DFT results

Nb1 O4 Ti1 (No. 65), wavelength: 633, thickness: 10
functional: PBEsol, for the best-conducting or the mean polarisation
ħω_p of the lowest plasmon (most conductive polarisation or polarisation average): 1.73 eV

alpha-MnMoO4-type chromium vanadate (No. 12), (110) surface plane
functional: r²SCAN+U
specific surface energy: 0.66 J/m²

F5 O1 Sn2 (No. 12)
functional: the Bethe-Salpeter equation for an X-ray absorption spectrum (on r²SCAN's bands)
BSE-calculated cross-section σ at the first peak of the oxygen K-edge NEXAFS spectrum: 3.08 Mb

C5 Y4 (No. 55), (110) surface plane
functional: r²SCAN+rVV10
WF: 3.64 eV

Bi3ScS6 (R-3)
functional: r2SCAN
bulk modulus B0: 49 GPa

As3 Sb1 Si2 Zn2 (No. 5), (001) surface plane
functional: r²SCAN+rVV10
specific surface energy: 0.81 J/m²

F4 Hg3 Se1 (No. 9)
functional: r²SCAN+rVV10
modulus of rigidity: 9 GPa
Young's modulus of elasticity: 25 GPa

C3 Hf1 Zr2 (No. 71)
functional: r2SCAN
bulk modulus B0: 236 GPa

Ag2 Cl1 N1 O3 (No. 62)
functional: r²SCAN+rVV10
cell volume per atom: 14.4 Å³ per atom
experiment: volume 15.18 Å³/atom (diffraction)

Pd3 Te2 (No. 63), (100) surface plane
functional: r²SCAN+rVV10
specific surface energy: 0.84 J/m²

Mg2MnNb2O8 (C2/c)
functional: r²SCAN+U
theoretical smallest direct band-gap energy Eg,dir: 2.92 eV

Ag1 Ga1 Mg1 Te3 (No. 8)
functional: r2SCAN
cell volume per atom: 31.8 Å³ per atom